First-principles data

SevenNet-0 (machine-learned potential) gives hexagonal SrPdO3 in P6322 a volume of 15.8 Å³/atom.
PET-OMat-S (machine-learned potential) gives Hf2Mn in I4/mmm (on the lattice of Ta2Mn) (remark: without LO-TO splitting) a highest zone-center phonon frequency of 224 cm-1.
HSE06 predicts that tetragonal YCuMnGe2 in I-4m2 (+1.5% strain along [110], no Poisson relaxation) has a net magnetic moment of 0.80 μB/atom.
PET-OMAD-S (machine-learned potential) predicts that Ga4Si3GeTe4 in Cm (remark: doubtful: it includes the strain energy of another functional's geometry) has an energy of mixing from GaGeTe and GaSiTe in the R-3m structure of 0.405 meV/atom.
RPA@r²SCAN predicts that B5N4As in Imm2 has a formation energy of -0.57 eV/atom.
HSE06 predicts that β-Mg2Si (remark: without LO-TO splitting) has a highest zone-center phonon frequency of 282 cm-1. Experimentally, it has a highest zone-centre phonon of 266.9 cm⁻¹ (300 K, infrared-active TO mode).
r²SCAN+D3(BJ) gives monoclinic Br2ICl in C2/m (+3% (001) biaxial strain) (remark: doubtful: it relaxed to a cell whose proportions differ from the given one's by over 8%) an energy relative to the unstrained cell of 2.683 meV/atom and a mean in-plane stress, positive in tension of 0.418 GPa.
LC-ωPBE predicts that rhombohedral Ca2BiIO6 in R3 (remark: without LO-TO splitting) has a highest zone-center phonon frequency of 793 cm-1.